Simulation summary

La$_{2}$Sn$_{2}$O$_{5}$S$_{2}$ (space group I4/mmm, No. 139) was studied in HSE06, where its calculated E$_{g}$ (direct) equals 1.67 eV and its calculated E$_{g}$^SOC equals 1.59 eV.
RbLi3Lu2O5 (space group Cmcm) was studied in HSE06, where its calculated E$_{g}$ (direct) equals 5.58 eV, its mass density equals 6.38 g/cc and its decomposition energy (negative if stable) equals 10 meV/atom.
half-Heusler TiPtGe (space group F-43m, No. 216) was studied in HSE06, where its calculated E$_{g}$ (direct) equals 2.55 eV.
Mg2SnTa2O9 (space group Cc) was studied in HSE06, where its calculated E$_{g}$ (direct) equals 4.83 eV and its mass density equals 7.00 g/cc.
Within HSE06, K2V3O8 (space group P21212) is found to have a calculated E$_{g}$ (direct) of 3.07 eV, a mass density of 2.74 g/cc and a decomposition energy (negative if stable) of 20 meV/atom. Experimentally, K2V3O8 (P4bm) has an optical gap of 0.5 eV (in the basal plane, ab-plane reflectance with Kramers-Kronig analysis).
cadmium monosulfide (CdS) (space group P4/nmm, No. 129) was studied in HSE06, where its calculated E$_{g}$ (direct) equals 2.03 eV. Experiment gives CdS (P63mc) a band gap of 2.4 eV (bulk).
strontium bismuth tantalum oxide (SrBi$_{2}$Ta$_{2}$O$_{9}$) (space group I4/mmm, No. 139) was studied in HSE06, where its calculated E$_{g}$ (direct) equals 4.12 eV. Measurements on SrBi2Ta2O9 (Cmc21) find a band gap of 3.94 eV (photoconductivity).
LaNb7O19 (space group P321) was studied in r²SCANh, where its calculated E$_{g}$ (direct) equals 3.65 eV, its calculated E$_{g}$^SOC equals 3.40 eV, its mass density equals 5.38 g/cc and its decomposition energy (negative if stable) equals -3 meV/atom.
HfO2 (space group Pca21) was studied in HSE06, where its calculated E$_{g}$ (direct) equals 6.33 eV. In the lab, HfO2 (phase not stated) shows a smallest direct gap of 5.9 eV.
Within HSE06, Ra$_{2}$HfTiO$_{6}$ (radium hafnium titanium oxide) (space group Fm-3m, No. 225) is found to have a calculated E$_{g}$ (direct) of 3.97 eV, a mass density of 9.21 g/cc and a decomposition energy (negative if stable) of 20 meV/atom.
Within r²SCANh, wolframite-type zinc molybdenum oxide is found to have a calculated E$_{g}$ (direct) of 3.43 eV, a calculated E$_{g}$^SOC of 3.40 eV, a mass density of 5.76 g/cc and a decomposition energy (negative if stable) of -23 meV/atom. As measured, ZnMoO4 (P2/c) has an optical gap of 3.17 eV (at an unstated temperature, by optical absorption, on a powder of microcrystals) and a band gap of 3.22 eV (wolframite). As measured, ZnMoO4 (P-1) has a density of 4.34 g/cm³.
Within r²SCAN+U, YTiO3 (space group P1) is found to have a calculated E$_{g}$ (direct) of 1.30 eV. In the lab, YTiO3 (Pnma) shows a band gap of 1.0 eV (Mott gap, approximate).